Calculated properties

Au3Cu (I4/mmm), +1.2% biaxial strain in the (100) plane / DFT-r2SCAN / near-Fermi-level density of states (DOS, window half-width ≈ 0.2 eV) 0.262 states/eV per atom / Fermi-surface average of v$_{F}$ 11.88 10⁵ m/s / total energy per atom referenced to zero strain 0.466 meV per atom / mean in-plane stress σ$_{∥}$ (positive = tensile) 0.278 GPa
Sr₆SeSTe₄ (#12) / PET-MAD-S 1.6 (machine-learned potential) / E$_{f}$ -2.18 eV/atom
PdLa$_{2}$Te (R-3m) / HSE03 (remark: without LO-TO splitting) / highest Γ-point phonon frequency 129 cm⁻¹
W$_{2}$HfSi$_{6}$ (C222) / AM05 (remark: doubtful: the average over energy may be far from the value at the Fermi level itself, and can even change the other way) / near-Fermi-level density of states (DOS, window half-width ≈ 0.2 eV) 0.275 states/eV per atom
CdCN$_{2}$ (C2/m) / DFT (LDA) / atomic volume 12.4 Å³ per atom; vs observed: CdCN2 (R-3m): volume = 13.10 Å³/atom (diffraction)
CsKPb2O3 (C2) / MACE-MPA-0 (machine-learned potential) / bulk modulus B$_{0}$ 18 GPa
Ga$_{6}$Cu$_{2}$YLa (Amm2) / mBEEF / near-Fermi-level density of states (DOS, window half-width ≈ 0.2 eV) 0.293 states/eV per atom
Ni$_{3}$Nb (Pmmn), +2% uniaxial strain along [010] / DFT-PBEsol (remark: without LO-TO splitting) / highest Γ-point phonon frequency 268 cm⁻¹